DFT results

| Compound | Space group | System | experiment | Functional | Remark | Result |
|---|---|---|---|---|---|---|
| Au4Pt2Ba | I4/mmm, tetragonal | - | - | PBEsol | - | second-order elastic constant C33 235.9 GPa; second-order elastic constant C44 34.39 GPa; Poisson's ratio νH in the Hill approximation 0.372; polycrystalline longitudinal elastic wave velocity vl 3.438 km s⁻¹; shear sound speed (polycrystalline) 1.550 km s⁻¹; θD from elastic constants 194.3 K |
| Ag2KCsO4 | C2, monoclinic | (001)-plane biaxial strain: -3% | - | r2SCAN | - | calculated band-gap energy 1.52 eV |
| FeSi2 | P4/mmm, tetragonal | ε_[001] = +2%, uniaxial | - | HSE06 | - | D(E) averaged from about 0.2 eV below to about 0.2 eV above EF 0.296 states/eV per atom; mean Fermi speed 3.062 10⁵ m/s; E(ε) − E(0) 6.906 meV/atom; longitudinal stress in uniaxial tension (+) or compression (−) 9.328 GPa |
| AlPt2La | R-3m, rhombohedral | - | - | HSE12s | - | calculated band-gap energy 0.00 eV |
| Zn3Mg2S4Te | R3m, rhombohedral | under biaxial strain of +1.5% in the (0001) plane, other dimensions fixed | - | optB88-vdW | - | calculated band-gap energy 0.19 eV |
| CuRu5MoW | Amm2, orthorhombic | - | - | SevenNet-0 (machine-learned potential) | - | lowest ω_opt(Γ) (< 0 if imaginary) 53.62 cm-1 |
| WCdBa2O6 | I4/m, tetragonal | - | - | PBEsol | - | electron effective mass 1.92 m₀ |
| PtMnCl6 | R-3, rhombohedral | - | - | TASK | - | calculated band-gap energy 1.84 eV |
| TaHfS3Se | P3m1, trigonal | - | - | rVV10 | - | heat of formation -1.27 eV per atom |
| CoFeSb | P4/nmm | - | - | PBEsol+DMFT | - | calculated band-gap energy 0.00 eV |
| NiSrP | P-6m2, hexagonal | in the unit cell of SrPtP | - | r2SCAN | doubtful | total magnetic moment per atom 0.09 μ_B/atom |
| NiCN2 | R-3m | - | - | r2SCAN | - | volumetric mass density 4.171 g/cm3; ⟨dNN⟩ 1.447 angstrom; unit-cell parameter a 3.133 angstrom; unit-cell parameter c 13.87 angstrom; average distance from the Ni site to its 6 nearest neighbors 2.110 angstrom |
| CoMoNbTi | F-43m, cubic | - | - | LDA | - | total magnetic moment per atom 0.00 μ_B/atom |
| VS | Pnma | -0.5% biaxial strain in the (001) plane | - | r2SCAN | - | lowest ω_opt(Γ) (< 0 if imaginary) 127.9 cm-1 |
| monoclinic NiP2 | - | - | optical gap 0.73 eV (300 K, direct) | PBEsol | - | calculated band-gap energy 0.26 eV |
| AuAg3TeSe | R3, rhombohedral | (0001)-plane biaxial strain: +1.6% | - | PET-MAD-S 1.6 (machine-learned potential) | - | lowest ω_opt(Γ) (< 0 if imaginary) 42.27 cm-1 |
| SbScSe2Te | Cm, monoclinic | - | - | HSE12 | - | calculated band-gap energy 1.32 eV |
| ZrGe | Cmcm, orthorhombic | (001)-plane biaxial strain: -3% | unstrained ZrGe (Pnma): band gap 0 eV (metallic, no gap) | HSE12 | - | calculated band-gap energy 0.00 eV |
| Hf3MgC4 | Pm-3m, cubic | - | - | HISS | without LO-TO splitting | ω_max(Γ) 583 cm-1 |
| B1 YS | - | - | - | r2SCAN | - | D(E) averaged from about 0.4 eV below to about 0.4 eV above EF 0.406 states/eV per atom |
| Al3AgP2Te2 | P-4m2, tetragonal | in the unit cell of AgAl3As2Te2 | - | MGGAC | - | calculated band-gap energy 1.37 eV |
| MgSc3O | Pmmm | - | - | rVV10 | doubtful: it includes the strain energy of another functional's geometry | heat of formation -1.27 eV per atom |
| ordered Mg0.5Zn0.5O | P4/mmm, tetragonal | ε_[110] = -0.5%, uniaxial | - | SCAN+rVV10 | - | E(ε) − E(0) 0.199 meV/atom; longitudinal stress in uniaxial tension (+) or compression (−) -1.281 GPa |
| In3BP4 | P-4m2 | - | - | r2SCAN | - | heat of formation -0.10 eV per atom |
| PtSnS3Se | Cm, monoclinic | - | - | r2SCAN+D3(BJ) | - | reciprocal of the direction-averaged inverse hole effective mass 0.455 m₀ |
| RhPt5 | C2/m | +3.6% uniaxial strain along [100] | - | HSEsol | - | calculated band-gap energy 0.00 eV |
| beta′-MoO3 | - | - | MoO3 (orthorhombic alpha-MoO3, Pnma): smallest direct gap 3.2 eV (nanostructure, diffuse reflectance spectroscopy) | HISS | doubtful | calculated minimum direct band gap 3.328 eV |
| AlGa4Sb4As | I-4m2, tetragonal | - | - | HSE06 | - | heat of formation -0.27 eV per atom |
| HgCd5S4Te2 | P1, triclinic | - | - | PBEsol | - | lowest ω_opt(Γ) (< 0 if imaginary) 30.62 cm-1 |
| PbSc2SnO6 | R3 | - | - | PBEsol | - | heat of formation -2.49 eV per atom |
| Al3InP2SbAs | Amm2, orthorhombic | - | - | r2SCAN | - | lowest ω_opt(Γ) (< 0 if imaginary) 39.59 cm-1 |
| Ga3Al3Sb5As | P3m1 | - | - | HSE06 | - | calculated band-gap energy 0.68 eV |